When Ga$_{4}$NAs$_{3}$ (Cmmm, no. 65) (at 12 gigapascals) is calculated with MACE-MPA-0 (machine-learned potential), the volume is 15.1 Å³ per atom.
When TaSF$_{2}$ (P4/mmm, no. 123) (biaxially strained by -1% in the (001) plane) is calculated with LDA, the volume is 18.3 Å³ per atom.
We ran rev-vdW-DF2 on GeBi4Te7 (P-3m1) and found that its volume is 33.3 Å³ per atom.
When Ni21C6Sb2 (Fm-3m) is calculated with GGA-PBE, the volume is 9.9 Å³ per atom.
When Mg$_{2}$PtHg (P6$_{3}$/mmc, no. 194) is calculated with LDA, the volume is 18.6 Å³ per atom.
When La$_{2}$Ni$_{2}$GaAs (Imm2, no. 44) (biaxially strained by +0.5% in the (001) plane) is calculated with GGA-PBEsol, the volume is 20.4 Å³ per atom.
We ran GGA-PBE on Ca4ZnO5 (I4/mmm) (+0.8% uniaxial strain along [001]) and found that its volume is 13.5 Å³ per atom.
We ran GGA-PBEsol on In3Ga5As8 (Pm) and found that its volume is 24.7 Å³ per atom.
We ran RPBE on CsAlO$_{2}$ (Fd$\bar{3}$m, no. 227) and found that its volume is 17.9 Å³ per atom. Measurements on CsAlO2 (Fd-3m) find a volume of 16.60 Å³/atom (diffraction).
We ran PBE+rVV10L on ordered Ba$_{0.5}$Sr$_{0.5}$ZrTe$_{3}$ (P$\bar{6}$m2, no. 187) and found that its volume is 33.6 Å³ per atom.
We ran rev-vdW-DF2 on Ge$_{2}$Ga$_{2}$Te$_{5}$ (P$\bar{3}$m1, no. 164) and found that its volume is 27.1 Å³ per atom.
We ran PET-OMat-S (machine-learned potential) on Pt4GeSi (P-6m2) and found that its volume is 15.6 Å³ per atom.
When NbWSi$_{4}$ (C2/m, no. 12) (ε_[010] = -0.75%, uniaxial) is calculated with PET-OMAD-S (machine-learned potential), the volume is 13.8 Å³ per atom.
We ran GGA-PBEsol on Pt and found that its volume is 15.0 Å³ per atom. Measurements on it find a volume of 15.09 Å³/atom (diffraction).
We ran PBE+rVV10L on PtAu (R$\bar{3}$m, no. 166) and found that its volume is 16.5 Å³ per atom.
When ordered ZrSnS$_{3.5}$Se$_{0.5}$ (P3m1, no. 156) (at 2 gigapascals) is calculated with r2SCAN+D3(BJ), the volume is 22.1 Å³ per atom.